When Fe3Ge (P63/mmc) is measured, a = 5.169, c = 4.222 Å (diffraction). According to r2SCAN, D019 Fe3Ge has a lattice parameter a of 5.170 Å and a length of lattice vector c of 4.229 Å.

According to r2SCAN, CsKIn2Pb2 [P4mm, #99] has a lattice parameter a of 4.979 Å and a length of lattice vector c of 9.308 Å.